Compound; Symmetry; expt.; Method; Result
α-CsCl; Pm-3m; band gap = 8.3 eV; hybrid DFT (HSE06); calculated minimum direct energy gap 6.53 eV
schafarzikite-type MgSb₂O₄; -; -; r²SCAN+rVV10; V/N 15 Å3/atom
CsRhAuAs; P4/nmm; -; DFT (r2SCAN); "ρ_calc 7.95 g/cc; cohesive energy (E_coh) 3.64 eV per atom; density of states at the Fermi level 0.273 per eV per atom"
Cu3InI6; P-31m; -; hybrid DFT (HSE06); calculated band gap 1.4 eV